Crystal & Space group & System & Functional & Remark & Theoretical E$_{g}$ [eV] & measured \\
\hline
ordered Ta$_{0.25}$Nb$_{0.75}$CoP & Pm, #6 & P = 3 GPa & r2SCAN & - & 0.00 & - \\
C5H11NO5 & Cc & - & DD-r²SCANH & - & 9.68 & - \\
Ba$_{2}$Ag$_{2}$ZnO$_{2}$S$_{2}$ & I4/mmm, #139 & - & HSE06 & - & 1.84 & - \\
Bi$_{2}$SbGaSe$_{6}$ & R3m, #160 & - & LDA & doubtful: the gap is so narrow that the bands may be crossed or inverted & 0.12 & - \\
ordered WS$_{0.5}$Se$_{0.5}$Te & P3m1, #156 & - & GW (G0W0 from r²SCAN) & - & 0.69 & - \\
Zr$_{2}$PtS$_{2}$Se$_{4}$ & P3m1, #156 & - & r2SCAN & - & 0.38 & - \\
Lu$_{3}$PBi$_{2}$ & P$\bar{3}$m1, #164 & - & HSE06 & - & 0.00 & - \\
Y2Co4Si3P & P4mm & no spin & SOGGA & - & 0.00 & - \\
TlGaSSe & P3m1, #156 & uniaxial ε_[1$\bar{1}$00] = +2.25%, ε$_{⊥}$ = 0 & HSE06+D3 & - & 0.79 & - \\
BaAlBO$_{3}$F$_{2}$ & P6$_{3}$/m, #176 & P = 12 GPa & r2SCAN & - & 7.95 & BaAlBO3F2 (P-62c) at ambient pressure: optical gap 7.52 eV (UV absorption edge) \\
Na$_{2}$ScAsSe$_{2}$S$_{2}$ & P2/m, #10 & - & HSE06 & - & 1.77 & - \\
ordered Hf$_{0.5}$Zr$_{0.5}$RuN$_{2}$ & P3m1, #156 & - & mBEEF & - & 0.00 & - \\
TaMo2Se4Te2 & P3m1 & - & HSE06+D3(BJ) & - & 0.00 & - \\
ordered Cs$_{0.5}$Rb$_{0.5}$AuS$_{0.5}$Se$_{0.5}$ & Amm2, #38 & - & rMGGAC & - & 2.03 & - \\
Ag2ZnGeSe4 & I-42m & - & HSEsol & - & 0.69 & - \\
Li2HgSiSSe3 & P1 & P1 order with 50% unlike pairs & HSE06 & - & 2.13 & - \\
VSe$_{2}$ & R3m, #160 & P = 0.5 GPa & r²SCAN+D3(BJ) & - & 0.20 & - \\
CrF$_{5}$ & C2/m, #12 & - & HSE06+D3(BJ) & - & 2.92 & - \\
rutile SnO2 & P42/mnm & +1.6% uniaxial strain along [110] & r2SCAN & - & 1.68 & unstrained SnO2 (P42/mnm): band gap 3.5 eV (approximate) \\
Ag$_{5}$SbO$_{4}$S & P4/nmm, #129 & at the lattice parameters of Ag$_{5}$SbO$_{4}$Se & revTPSS & - & 0.00 & - \\
TiIr & P4/mmm & -1.6% uniaxial strain along [001] & TPSS & - & 0.00 & unstrained TiIr (phase not stated): band gap 0 eV (a metal, no gap) \\
Zn3Pb5Se4Te4 & Cm & on the lattice of Zn3Hg5Se4Te4 & PBEsol & - & 0.28 & - \\
Sb4Te4Se3S & P1 & - & HSE06 & - & 0.00 & - \\
MgCoNi$_{3}$O$_{8}$ & R$\bar{3}$m, #166 & +3% equibiaxial strain in (11$\bar{2}$0) & r2SCAN & - & 0.00 & - \\
Cu$_{2}$Te & Cmcm, #63 & +2% equibiaxial strain in (010), other strain components zero & HSE06+D3(BJ) & - & 0.00 & unstrained Cu2Te (phase not stated): optical gap 1.08 eV \\
NaLi$_{3}$PtO$_{4}$ & P1, #1 & Cm-type order, 54% pairs of dissimilar atoms & r2SCAN & - & 0.00 & - \\
La2TiN2Te2 & I4/mmm & - & HSE12s & - & 0.51 & - \\
BeZnSe$_{2}$ & Cm, #8 & uniaxial strain ∥ [010]: +1.6% & r²SCAN0 & - & 4.52 & - \\
Ti$_{3}$MoAl$_{2}$ & P$\bar{3}$m1, #164 & - & MS-B86bl & - & 0.00 & - \\
Zr$_{2}$PtIr$_{3}$Si$_{4}$ & P$\bar{4}$m2, #115 & at the lattice parameters of Zr$_{2}$PtNi$_{3}$Si$_{4}$ & AM05 & - & 0.00 & - \\
Cu3VO4 & P-3m1 & - & PBEsol+DMFT & - & 0.64 & Cu3VO4 (I-42m): optical gap 1.17 eV (roughly, at an unstated temperature, by diffuse reflectance, on a powder) \\
SrO & P6$_{3}$/mmc, #194 & +2% equibiaxial strain in (11$\bar{2}$0) & SCAN & - & 3.49 & unstrained SrO (rocksalt, Fm-3m): band gap 6.1 eV (powder, O K-edge XES and XAS) \\